Computed values

[PBE] trigonal Hg₄SSe₂Te (space group P3m1), at the lattice parameters of Cd₄SSe₂Te: mean nearest-neighbor separation = 2.667 Å, avg. NN distance at the Hg site (4 neighbors) = 2.706 Å
[LAK] GeSSe, ultrathin sheet, at the lattice parameters of SnSSe: IP = 6.58 eV
[PET-MAD-S 1.6 (machine-learned potential)] orthorhombic TiMoAl₆ (space group Cmmm): bulk modulus B0 = 112 GPa
[LDA] hexagonal FeBN₂ (space group P6̄m2): mean atomic volume = 10.1 Å³/atom
[SCAN] HSnPO₃, ultrathin sheet, in-plane uniaxial ε = +2.25%, ⊥ shortest lattice translation: electron affinity = 1.85 eV
[revPBE] trigonal La₂YLuO₆ (space group P3m1), +1.5% strain applied along the [112̄0] axis: conduction-band effective mass = 1.77 m_e
[PBE] Zn5S3SeTe (space group R3m) (remark: doubtful: the gap is so narrow that the bands may be inverted): conduction-band effective mass = 0.11 m_e
[r²SCAN] HfZrPtAl (space group F-43m), on the lattice of HfZrNiAl: average DOS within approximately ±0.2 eV of the Fermi level = 1.392 states/eV per atom, average Fermi velocity = 2.593 10⁵ m/s
[PBE+D3(BJ)] monoclinic Bi₂Sb₂SeTe₅ (space group Cm): mean atomic volume = 31.6 Å³/atom
[PBE] W2MoO9 (space group Cmmm), -0.8% biaxial strain in the (100) plane (remark: doubtful: the gap is so narrow that the bands may be inverted): orientationally averaged effective hole mass (harmonic average) = 1.920 m_e
[PBE0@PBE] trigonal SnGe₃O₈ (space group P3m1): computed E_gap = 4.57 eV
[PET-OMat-S (machine-learned potential)] trigonal CdNi₂SiO₆ (space group P3̄m1) (remark: doubtful: it relaxed to a cell whose proportions differ from the given one's by over 8%): lowest q = 0 optical phonon frequency ν_opt (minus sign if imaginary) = -312.9 cm-1
[PBEsol] tetragonal Ni₃Al₅ (space group P4/mmm), (001) in-plane biaxial strain of +2%, no out-of-plane cell relaxation: mean nearest-neighbor separation = 2.559 Å, minimum distance from Al to its nearest neighbors = 2.504 Å, longest Al bond length in the first coordination shell = 2.768 Å
[PBEsol] monoclinic HfZr₂TaSe₈ (space group C2/m) (remark: doubtful): average DOS within approximately ±0.4 eV of the Fermi level = 0.283 states/eV per atom
[optB88-vdW] 2H-SnS₂ (remark: doubtful: it includes the strain energy of another functional's geometry): heat of formation = -0.55 eV atom⁻¹ [experiment: formation enthalpy = -40 kcal/mol (berndtite)]
[PBE] monoclinic FePdGeSi (space group P2₁): mean atomic volume = 13.4 Å³/atom
[PBE] Sr2MgWO6 (space group I4/m), +1% uniaxial strain along [001] (remark: doubtful): conduction-band effective mass = 1.28 m_e
[PBEsol] c-HfO₂: computed E_gap = 3.78 eV [experiment: HfO2 (phase not stated): band gap = 5.8 eV]
[PET-OMAD-S+D3(BJ) (machine-learned potential)] trigonal BeZnO₂ (space group P3m1), -1% strain applied along the [11̄00] axis: mean atomic volume = 9.0 Å³/atom
[PBE+D3(BJ)] trigonal CdHgZnTe₃ (space group P3m1): conduction-band effective mass = 0.03 m_e
[r²SCAN] CdTe, -1% isotropic strain within the (111) plane: computed E_gap = 1.16 eV [experiment: unstrained CdTe (sphalerite, F-43m): band gap = 1.5 eV (at Γ)]
[r²SCAN] Rh: mean atomic volume = 13.8 Å³/atom [experiment: volume = 13.75 Å³/atom (diffraction)]
[PBE+D4] CdZnSe2 (space group P3m1) (remark: without LO-TO splitting): top zone-centre optical mode = 209 cm-1
[r²SCAN] cubic GaAl₃N₄ (space group P4̄3m): mean atomic volume = 10.7 Å³/atom
[PBEsol] trigonal VZrTiN₃ (space group P3m1), +3% shear, axes [112̄0] and [0001]: average DOS within approximately ±0.2 eV of the Fermi level = 0.503 states/eV per atom, energy difference ΔE with respect to the unstrained lattice = 5.823 meV atom⁻¹, shear stress τ = 6.357 GPa
[r²SCAN] hexagonal Na₆SbBi (space group P6̄m2), at the lattice parameters of Na₆AsBi: computed min. direct gap = 0.697 eV
[r²SCAN] rhombohedral Cs₂Zn₃ZrF₁₂ (space group R3̄m), +3.6% isotropic strain within the (0001) plane: mean atomic volume = 17.7 Å³/atom
[PBEsol] orthorhombic PtIrGeSi (space group Pmn2₁), -1% strain applied along the [010] axis: longest Pt bond length in the first coordination shell = 3.028 Å, mean ε_trans = 0.323 %
[LDA] rhombohedral MgCrO₂ (space group R3̄m) (remark: not the ground state): average DOS within approximately ±0.2 eV of the Fermi level = 0.422 states/eV per atom, average Fermi velocity = 2.527 10⁵ m/s, spin polarization near the Fermi level = -31.81 %, highest spin magnetic moment among all atomic sites = 2.041 μB
[PET-OMAD-S (machine-learned potential)] TiTaSi2 (space group P-6m2), +3.38% shear strain between [11-20] and [0001]: energy difference ΔE with respect to the unstrained lattice = 8.104 meV atom⁻¹, shear stress τ = 5.074 GPa
[PBEsol] rhombohedral Sn₂SeTe (space group R3̄m): calculated density = 6.441 g/cm3, mean nearest-neighbor separation = 3.025 Å, lattice parameter a = 4.332 Å, lattice constant c = 21.13 Å, avg. NN distance at the Sn site (6 neighbors) = 3.060 Å
[PET-OMat-S (machine-learned potential)] rhombohedral PtNiSi₄ (space group R3̄m): mean atomic volume = 14.9 Å³/atom